crystal & symmetry & case & method & remark & result & measured \\
\hline
InNbF6 & Fm-3m & - & HSE06 hybrid DFT & - & calculated minimum direct band gap 4.41 eV; mass density 2.52 g/cm3; decomposition energy ΔE$_d$ (compound minus competing phases) -69 meV atom⁻¹ & - \\
Co$_7$NiSi$_{16}$ & Fm-3m & - & r2SCAN meta-GGA & - & mass density 5.08 g/cm3; decomposition energy ΔE$_d$ (compound minus competing phases) -1 meV atom⁻¹; E$_{coh}$ per atom 5.10 eV per atom; electronic density of states at the Fermi level N(E$_F$) 0.31 per eV per atom & - \\
GaCrO$_3$ & R-3 & start: r²SCAN & spin-polarised G0W0@r2SCAN & - & E(lowest empty d) − E$_{CBM}$ (G0W0, r2SCAN starting point) 0.00 eV & - \\
Ba$_3$SnO & Imma & - & HSE06 hybrid DFT & - & mass density 5.56 g/cm3; decomposition energy ΔE$_d$ (compound minus competing phases) -53 meV atom⁻¹ & - \\
K$_2$UO$_4$ & I4/mmm & - & HSE06 hybrid DFT & - & formation enthalpy -2.8 eV per atom & formation enthalpy = -1920 kJ/mol, or -2.843 eV/atom (298.15 K, solution calorimetry) \\
Gd$_7$YGa$_8$O$_{24}$ & Cm & (12-1)-oriented surface & r2SCAN meta-GGA & - & γ$_{surf}$ 1.4 J m⁻² & - \\
MnPt8Ga7Sn8 & F-43m & - & r2SCAN meta-GGA & - & magnetization M 0.0 μB/atom & - \\
LuBi$_7$Ge$_6$O$_{24}$ & R3 & - & r2SCANh & - & volume per atom 15 Å^3/atom & - \\
Y$_2$ScRu & Pnma & - & r2SCAN meta-GGA & - & formation enthalpy -0.3 eV per atom & - \\
In3Ga5O12 & Ia-3d & interstitial Al & a hydrogen-like model (on r2SCAN's band mass) & a hydrogen-like estimate & donor level below the CBM 0.01 eV; energy separation between the deepest defect level and the nearest band edge 0.14 eV & - \\
SbAs$_3$Te$_6$ & P2$_1$/m & ISPIN = 1 & r2SCAN+rVV10 & - & formation enthalpy 0.0 eV per atom & - \\
Hf2CoCuSn2 & I-42d & - & r2SCAN meta-GGA & - & volume per atom 19 Å^3/atom & - \\